Computed values

According to B1WC, chalcopyrite MgSiAs2 in I-42d (at 1 GPa) has a theoretical direct gap Eg,dir of 1.853 eV. Measurements on MgSiAs2 (I-42d) at ambient pressure find a band gap of 1.83 eV.